* GaBi₃Te₆ (space group C2/m, No. 12): r2SCAN+rVV10 computed band gap 0.00 eV
* ZnO (space group P63/mmc): DFT-r2SCAN shear modulus 41 GPa, Young's modulus 115 GPa [experiment: ZnO (P63mc): Young's modulus = 122 GPa (single crystal); ZnO (wurtzite, P63mc): shear modulus = 43 GPa (single crystal, average computed from measured stiffnesses)]
* Sn₂AlCuO₆ (space group C2/m, No. 12): r2SCAN+rVV10 formation energy -1.92 eV/atom
* hematite (iron(III) oxide): r2SCANh magnetic moment 0.00 μB/atom [experiment: saturation moment per atom = 0.002 μB (α (hematite), in a saturating field, along perpendicular to [111], weak ferromagnetic moment of canted antiferromagnet)]
* ReScAs₃ (space group Pnma, No. 62), non-spin-polarized: r2SCAN+rVV10 computed band gap 0.00 eV
* CrPS₄ (chromium thiophosphate) (space group C2/m, No. 12): r2SCAN+rVV10 bulk modulus 32 GPa
* SrTe (strontium telluride) (space group P4/nmm, No. 129): DFT-HSE06 computed least direct gap 1.76 eV [experiment: SrTe (Fm-3m): smallest direct gap = 3.6 eV (optical spectroscopy)]
* IrTa₂Si (space group P4₂/n, No. 86): DFT-r2SCAN computed band gap 0.00 eV